- FePdMn2N (P4/mmm): TM (remark: doubtful) energy of formation -0.23 eV per atom
- NaBe4As3 (P4/mmm): PET-OMAD-S (machine-learned potential) lowest optical phonon at the zone centre (negative if imaginary) 65.09 cm⁻¹
- Ba4Mg4AsP3O2 (Amm2), -4.5% biaxial strain in the (010) plane: GGA-PBEsol (remark: doubtful: two programs disagree under PBEsol) energy relative to the unstrained cell 41.63 meV/atom
- Ta2RhPt (Cmmm): rev-vdW-DF2 density of states within about 0.2 eV of the Fermi level 0.689 states/eV per atom, mean Fermi velocity 5.655 10⁵ m/s
- CO2 (Pa-3), +3% uniaxial strain along [110], other dimensions held: HSE06+D3 calculated smallest direct gap 8.520 eV
- Au4Ge (P4/nbm): GGA-PBEsol reflectance at 589 nm 70.69 %, refractive index at 589 nm 2.421, extinction coefficient at 589 nm 4.619, extinction coefficient at 193 nm 1.815
- TlSe-type TlInS2 (I4/mcm): r²SCAN bulk modulus 31 GPa
- Zn2STe (I-42d): LDA elastic constant C13 56.66 GPa, elastic constant C33 88.39 GPa, elastic constant C44 38.22 GPa, Poisson's ratio (Hill average) 0.323, longitudinal speed of sound in a polycrystal 4.461 km/s, transverse speed of sound in a polycrystal 2.282 km/s
- Ta4Mo (R-3m): SG4 (remark: without LO-TO splitting) top optical phonon 209 cm⁻¹
- Al5Ga3N6Sb2 (Cm): PET-OMAD-S (machine-learned potential) (remark: without LO-TO splitting) top optical phonon 730 cm⁻¹
- BaHfAs2O8 (P-3m1): HSE energy of formation -2.34 eV per atom
- Hf2ZrNi4Si4 (Immm), +2% uniaxial strain along [001], other dimensions held: r²SCAN density of states within about 0.4 eV of the Fermi level 0.362 states/eV per atom, energy relative to the unstrained cell 6.332 meV/atom, uniaxial stress, positive in tension 6.836 GPa
- CsK3S2 (Ibam): SCAN (remark: doubtful: it includes the strain energy of another functional's geometry) energy relative to the P-4m2 order -12.52 meV/atom
- Zr4HgC2Bi (P-6m2): HSE calculated band gap 0.00 eV
- KLaTi2O6 (Amm2), started as Cm: MACE-MPA-0 (machine-learned potential) energy of formation -3.20 eV per atom
- Zn5Ir6Al (Immm), +2% uniaxial strain along [100]: r²SCAN density of states within about 0.4 eV of the Fermi level 0.659 states/eV per atom, energy relative to the unstrained cell 4.673 meV/atom, uniaxial stress, positive in tension 5.581 GPa
- TiCo2Si6 (P-3m1), -3% biaxial strain in the (11-20) plane: HSE calculated band gap 0.00 eV
- TiV5 (P-3m1): r²SCAN density of states within about 0.2 eV of the Fermi level 1.677 states/eV per atom
- Cu2GaInO4 (P-3m1): GGA-PBEsol elastic constant C33 413.9 GPa, elastic constant C44 22.60 GPa, Poisson's ratio (Hill average) 0.364, longitudinal speed of sound in a polycrystal 5.666 km/s, transverse speed of sound in a polycrystal 2.623 km/s, elastic Debye temperature 381.0 K
- epsilon-tricobalt nitride, no spin: WC calculated band gap 0.00 eV
- HfTi2Ga4 (Immm): MACE-MPA-0 (machine-learned potential) lowest optical phonon at the zone centre (negative if imaginary) 78.88 cm⁻¹
- SrPtGa6 (P4/mmm): GGA-PBEsol density of states within about 0.2 eV of the Fermi level 0.304 states/eV per atom, shear modulus (Hill average) 33.08 GPa, Young's modulus (Hill average) 86.84 GPa, elastic constant C11 126.2 GPa, elastic constant C12 40.25 GPa, elastic constant C13 59.24 GPa
- Ta2Nb2GeP7 (P1): PET-OMat-S (machine-learned potential) energy of formation -0.57 eV per atom
- MgMn2SiO6 (R3): r²SCAN (remark: not the ground state) net moment 0.80 μB per atom
- Hf2TaNiSi4 (Pmm2): r²SCAN density 9.510 g/cm³, mean distance to the nearest neighbour 2.477 Å, lattice constant a 3.770 Å, lattice constant b 6.809 Å, lattice constant c 4.822 Å, mean distance from the Ta site to its 12 nearest neighbours 2.811 Å
- TiSn4 (Cmmm): r²SCAN+D3(BJ) volume 24.9 Å³ per atom
- USn (Pm-3m): SevenNet-l3i5 (machine-learned potential) volume 26.0 Å³ per atom
- CsH (cesium hydride) (Pm-3m), +3% biaxial strain in the (111) plane: PET-OMAD-S (machine-learned potential) volume 27.0 Å³ per atom [experiment: unstrained CsH (Fm-3m): volume 32.40 Å³/atom (diffraction)]
- RuNiPtTi (F-43m): SOGGA calculated band gap 0.00 eV
- Cu2InAlSe4 (Ama2): GGA-PBEsol reflectance at 589 nm 29.85 %, refractive index at 589 nm 3.148, extinction coefficient at 589 nm 0.863, refractive index at 193 nm 1.854, extinction coefficient at 193 nm 2.164
- Ti2S3Se (Pm): rev-vdW-DF2 energy of formation -1.39 eV per atom
- TiTe3 (titanium tritelluride) (P4/mmm): GGA-PBEsol density of states within about 0.2 eV of the Fermi level 0.950 states/eV per atom, mean Fermi velocity 4.395 10⁵ m/s, spin polarisation near the Fermi level 62.44 %, largest spin moment on one atom 1.497 μB